Q: What does LDA give for Mn2CoGa in F-43m (remark: doubtful)?
A: The calculated VBM–CBM gap is 0.00 eV.
In the lab, it shows a band gap of 0 eV (metallic, no gap).

Q: What does r²SCAN give for wolframite-type scandium orthoniobate?
A: The smallest first-neighbour distance of scandium is 2.062 Å and the distance from scandium to the furthest atom in its first coordination sphere is 2.195 Å.

Q: What does PBEsol give for Zr2Si2TeSe in P4mm?
A: The density of states within about 0.2 eV of the Fermi energy is 0.092 states/eV per atom, the G_VRH is 65.42 GPa, the VRH Young's modulus is 156.7 GPa, the single-crystal elastic constant C11 is 219.3 GPa, the single-crystal elastic constant C12 is 56.23 GPa and the single-crystal elastic constant C13 is 58.42 GPa.

Task: estimate the LDA+U result for tetragonal CuAgCoBr4 in I-4 (ε_[110] = +3%, uniaxial).
Answer: net magnetic moment μ 0.43 Bohr magnetons per atom

Task: estimate the revTPSS result for rhombohedral In3AlP3As in R3m.
Answer: calculated lowest direct bandgap 1.067 eV

Q: What does r²SCAN give for tetragonal YNi2SiP in I4mm?
A: The atomic volume is 14.3 Å³ per atom.

Task: estimate the r²SCAN result for tetragonal Zn2SnPbSb4 in I-4 (pressure: 3 GPa).
Answer: volume change -5.652 %

Q: What does r2SCAN+rVV10 give for orthorhombic RuCu5 in Cmmm?
A: The formation enthalpy is 0.20 eV per atom.

Task: estimate the r2SCAN+rVV10 result for orthorhombic WTiMo2Te8 in Pmm2 (remark: without LO-TO splitting).
Answer: maximum zone-center phonon frequency (no LO-TO splitting) 287 cm^-1

Q: What does LDA give for rhombohedral Ga5N4 in R-3m?
A: The density of states within about 0.2 eV of the Fermi energy is 0.055 states/eV per atom.

Task: estimate the PET-OMat-S (machine-learned potential) result for trigonal InAlPAs in P3m1 (ε_[1-100] = -3%, uniaxial).
Answer: atomic volume 24.6 Å³ per atom

Task: estimate the r²SCAN result for triclinic W8NbMo in P-1 (-4.5% biaxial strain parallel to (001), zero out-of-plane strain) (remark: without LO-TO splitting).
Answer: maximum zone-center phonon frequency (no LO-TO splitting) 311 cm^-1

Task: estimate the rev-vdW-DF2 result for rhombohedral silicon monophosphide (SiP) in R-3m.
Answer: atomic volume 20.4 Å³ per atom
Measurements on SiP (Cmc21) find a volume of 20.64 Å³/atom (293 K, diffraction).

Task: estimate the PET-MAD-S 1.6 (machine-learned potential) result for cubic Rb2SCl6 in Fm-3m.
Answer: polycrystalline P-wave velocity 3.073 km/s, aggregate shear-wave velocity VS 1.771 km/s and Debye characteristic temperature from elastic data 194.4 K

Task: estimate the LDA result for monoclinic CsK2Co3Se6 in C2/m (remark: doubtful).
Answer: average electron effective mass 0.29 m0

Task: estimate the mBEEF result for rhombohedral Sc2SnP in R-3m.
Answer: atomic volume 21.6 Å³ per atom

Task: estimate the r2SCAN+D4 result for trigonal MgCdZnO3 in P-3m1 (ε_[0001] = -3%, uniaxial).
Answer: calculated VBM–CBM gap 1.83 eV

Task: estimate the PBEsol result for orthorhombic V2CuS4 in Imm2.
Answer: calculated VBM–CBM gap 0.00 eV
Experimentally, V2CuS4 (spinel, Fd-3m) has a band gap of 0 eV (a metal, no gap).

Q: What does BLYP give for cubic Zn7P in Fm-3m?
A: The formation enthalpy is 0.14 eV per atom.

Task: estimate the r²SCAN result for RbAsS2 in Cc (-1% biaxial strain in the (010) plane).
Answer: distance from rubidium to the furthest atom in its first coordination sphere 3.631 Å and out-of-plane strain normal to (010) 0.549 %

Q: What does PBEsol give for monoclinic InGa4N4Sb in Cm?
A: The formation enthalpy is -0.14 eV per atom.

Task: estimate the TASK result for monoclinic Mg3CdSSeTe2 in Cm (pressure: 1 GPa).
Answer: calculated lowest direct bandgap 3.242 eV

Task: estimate the HSE06 result for monoclinic AgInGa4Te3SSe4 in Cm.
Answer: formation enthalpy -0.54 eV per atom

Q: What does mBEEF give for hexagonal Ta2PtAl3 in P63/mmc (in the Ta2NiAl3 lattice)?
A: The density of states within about 0.4 eV of the Fermi energy is 0.325 states/eV per atom.